Calculated properties

With AM05, we obtain for Fe11Si (Cmmm, #65) (no spin) a density of states within about 0.4 eV of the Fermi level of 1.542 states/eV per atom.
Calculations on ReS2SeSnTe (Cm, #8) (+1.5% biaxial strain in the (010) plane) with vdW-DF yield a density of states within about 0.4 eV of the Fermi level of 0.405 states/eV per atom.
With PBEsol, we obtain for Al7CaMgSr (P-4m2, #115) a density of states within about 0.4 eV of the Fermi level of 0.287 states/eV per atom.
With r²SCAN, we obtain for Lu5Ni2Ru4Y (I4/mmm, #139) a density of states within about 0.4 eV of the Fermi level of 0.494 states/eV per atom.
Calculations on FeMgPdPt (Pmm2, #25) with PBEsol yield a density of states within about 0.4 eV of the Fermi level of 0.677 states/eV per atom, a spin polarisation near the Fermi level of -60.83 %, a largest spin moment on one atom of 3.061 μB and an energy relative to the Pmmm order of -2.293 meV/atom.
With r²SCAN, we obtain for NbCu2CoAl2 (Pmma) (-2% uniaxial strain along [010]) a density of states within about 0.4 eV of the Fermi level of 0.523 states/eV per atom, an energy relative to the unstrained cell of 1.773 meV/atom and a uniaxial stress, positive in tension of -1.921 GPa.
With rVV10, we obtain for MoTe6V2 (P-1, #2) a density of states within about 0.4 eV of the Fermi level of 0.617 states/eV per atom, a spin polarisation near the Fermi level of 0.97 % and a largest spin moment on one atom of 0.568 μB.
Calculations on ordered AuGaSe1.75Te0.25 (P3m1, #156) (on the lattice of In4Ga4Se7Te) with HSE06+D3(BJ) yield a density of states within about 0.4 eV of the Fermi level of 0.446 states/eV per atom.
Calculations on PtPdV6Si4 (Pm) with HSE06 yield a density of states within about 0.4 eV of the Fermi level of 0.426 states/eV per atom.
Calculations on CCr2N (Pmma, #51) with TPSS yield a density of states within about 0.4 eV of the Fermi level of 0.535 states/eV per atom.
Calculations on Cu3O4Sn (Pmm2, #25) with PBEsol yield a density of states within about 0.4 eV of the Fermi level of 0.690 states/eV per atom, a spin polarisation near the Fermi level of -7.33 %, a largest spin moment on one atom of 0.125 μB and an energy relative to the I-42m order of 6.960 meV/atom.
Calculations on N2SnTi4 (Cmcm, #63) with r²SCAN yield a density of states within about 0.4 eV of the Fermi level of 0.514 states/eV per atom.
Calculations on BaBi4Br2O6 (I4/mmm, #139) with PBEsol yield a density of states within about 0.4 eV of the Fermi level of 0.177 states/eV per atom.
With r²SCAN, we obtain for BiLa2Te (Cmme, #67) a density of states within about 0.4 eV of the Fermi level of 0.520 states/eV per atom, a shear modulus (Hill average) of 28.74 GPa, a Young's modulus (Hill average) of 73.24 GPa, a Poisson's ratio (Hill average) of 0.274, a longitudinal speed of sound in a polycrystal of 3.592 km/s and a transverse speed of sound in a polycrystal of 2.003 km/s.
Calculations on Ca2LaAg2In7 (R-3m) with HSE06 yield a density of states within about 0.4 eV of the Fermi level of 0.335 states/eV per atom.
Calculations on AgO5Te2 (C2/c, #15) (+1.6% biaxial strain in the (001) plane, other dimensions held) with EV93 yield a density of states within about 0.4 eV of the Fermi level of 0.257 states/eV per atom.
Calculations on MgNi2Te3 (P6_322, #182) (-1.6% biaxial strain in the (0001) plane) with PBEsol+SOC yield a density of states within about 0.4 eV of the Fermi level of 0.591 states/eV per atom, an energy relative to the unstrained cell of 3.827 meV/atom and a mean in-plane stress, positive in tension of -1.826 GPa.
With r²SCAN, we obtain for Y4Ir7Ge6 (Im-3m) a density of states within about 0.4 eV of the Fermi level of 0.346 states/eV per atom, a shear modulus (Hill average) of 104.9 GPa, a Young's modulus (Hill average) of 261.2 GPa, an elastic constant C11 of 295.0 GPa, an elastic constant C12 of 108.3 GPa and an elastic constant C44 of 113.5 GPa.
With PBEsol, we obtain for MnAlGe (Pmmn) (spins 90° spiral) a density of states within about 0.4 eV of the Fermi level of 0.684 states/eV per atom, a largest spin moment on one atom of 1.745 μB and an energy relative to the parallel start of 107.6 meV per Mn atom. When MnAlGe (P4/nmm) is measured, the ordered moment is 1.4 μB (powder, for Mn, neutron diffraction).
With HSE06, we obtain for MoN6W5 (P3m1, #156) (+2% biaxial strain in the (0001) plane, other dimensions held) a density of states within about 0.4 eV of the Fermi level of 0.587 states/eV per atom.
Calculations on CrRh10V (Imm2, #44) with PBEsol yield a density of states within about 0.4 eV of the Fermi level of 1.127 states/eV per atom.
With r²SCAN, we obtain for Ge2Ta (Pnma, #62) a density of states within about 0.4 eV of the Fermi level of 0.430 states/eV per atom.
With SCAN+rVV10, we obtain for Fe2MnNi2Pt (P4mm, #99) (remark: doubtful) a density of states within about 0.4 eV of the Fermi level of 0.611 states/eV per atom and a largest spin moment on one atom of 3.689 μB.
With TM, we obtain for Co2CuO4Pt (P2/c, #13) (at 2 GPa) a density of states within about 0.4 eV of the Fermi level of 0.309 states/eV per atom.
With LDA, we obtain for CoCu2Sb8 (P-1) a density of states within about 0.4 eV of the Fermi level of 0.433 states/eV per atom.
Calculations on Al4Co8Nb3W (Pm-3m, #221) with r²SCAN yield a density of states within about 0.4 eV of the Fermi level of 0.200 states/eV per atom, a spin polarisation near the Fermi level of 90.25 % and a largest spin moment on one atom of 1.231 μB.
With rev-vdW-DF2, we obtain for NbS2Se2W (Pm, #6) (+0.8% biaxial strain in the (001) plane) a density of states within about 0.4 eV of the Fermi level of 0.395 states/eV per atom, an energy relative to the unstrained cell of 1.614 meV/atom and a mean in-plane stress, positive in tension of 1.768 GPa.
With r²SCAN, we obtain for CoGeSi (Pnma, #62) (+2% uniaxial strain along [010], other dimensions held) a density of states within about 0.4 eV of the Fermi level of 0.588 states/eV per atom, an energy relative to the unstrained cell of 4.018 meV/atom and a uniaxial stress, positive in tension of 4.479 GPa.
With r²SCAN, we obtain for Si8TaW3 (C2/m, #12) (+1.2% shear strain between [001] and [010]) a density of states within about 0.4 eV of the Fermi level of 0.197 states/eV per atom, an energy relative to the unstrained cell of 1.203 meV/atom and a shear stress of 2.335 GPa.
With revTPSS, we obtain for ordered ZrPtTe1.5Se2.5 (Pm, #6) (+1.6% uniaxial strain along [010]) a density of states within about 0.4 eV of the Fermi level of 0.234 states/eV per atom.
With vdW-DF-cx, we obtain for Mn3Pd7 (C2/m, #12) (no spin) a density of states within about 0.4 eV of the Fermi level of 1.687 states/eV per atom.
Calculations on Au5Mg3PdZn3 (Imm2, #44) with HSEsol yield a density of states within about 0.4 eV of the Fermi level of 0.223 states/eV per atom.